Crystal  Symmetry  Case  Method  Remark  Result  experiment
KNbO3  Amm2  -  DFT-r2SCAN  -  volume 13 Å³ per atom  volume 12.94 Å³/atom (diffraction)
zinc tin nitride  R3m  at 6 GPa  DFT-PBEsol  -  lattice constant a 3.343 Å; lattice constant c 16.13 Å; density 6.767 g/cm³; mean distance to the nearest neighbour 2.013 Å; shortest distance from Zn to its first shell of neighbours 1.998 Å; longest distance from Zn to its first shell of neighbours 2.051 Å  -
NbCr4C5  R-3m  -  rev-vdW-DF2  -  density of states within about 0.2 eV of the Fermi level 0.764 states/eV per atom; spin polarisation near the Fermi level 34.51 %; largest spin moment on one atom 1.395 μB  -
manganese phosphorus trisulfide  C2/m  +1.5% uniaxial strain along [010]  rev-vdW-DF2  -  longest distance from P to its first shell of neighbours 2.208 Å; mean transverse strain -0.366 %  -
Tb6Co2Ga  Immm  -  DFT-PBE  -  lattice constant a 9.286 Å; lattice constant b 9.605 Å; lattice constant c 9.878 Å  -
WVS3Te  P3m1  on the lattice of WMoS3Te  r²SCAN+rVV10  -  density of states within about 0.2 eV of the Fermi level 0.265 states/eV per atom; spin polarisation near the Fermi level -61.49 %; largest spin moment on one atom 0.952 μB  -
Cu2SeCl2  Pmmm  -  DFT (LDA)  -  energy of formation -0.3 eV per atom  -
Ba3TiO5  I4/mcm  -  vdW-DF-cx  -  calculated band gap 2.6 eV  -
AlIn3O6  R32  R3 order with 38% unlike pairs  SevenNet-0 (machine-learned potential)  -  energy of formation -1.9 eV per atom  -
vanadium carbide  Fm-3m  on the lattice of TaC  PET-OMat-S (machine-learned potential)  -  longitudinal speed of sound in a polycrystal 7.026 km/s; transverse speed of sound in a polycrystal 4.285 km/s; elastic Debye temperature 629.4 K  -
YTlTe2  I4/mcm  -  DFT-PBEsol  -  volume 32 Å³ per atom  -
TaNbS5  Pmm2  -  MACE-MPA-0 (machine-learned potential)  -  lowest optical phonon at the zone centre (negative if imaginary) -57.03 cm⁻¹  -
Ba2PbSnO6  P4/mmm  -  DFT-PBEsol  doubtful  density of states within about 0.2 eV of the Fermi level 0.106 states/eV per atom  -
Al2NP  P3m1  -  DFT-r2SCAN  without LO-TO splitting  top optical phonon 665 cm⁻¹  -
Rb2Co4O7  C2/m  -  PBE+U  -  net moment 0.0 μB per atom  -
Nb2Mo4IrPt  Pm  +0.8% uniaxial strain along [010]  PET-OMAD-S (machine-learned potential)  -  energy relative to the unstrained cell 1.019 meV/atom; uniaxial stress, positive in tension 2.635 GPa  -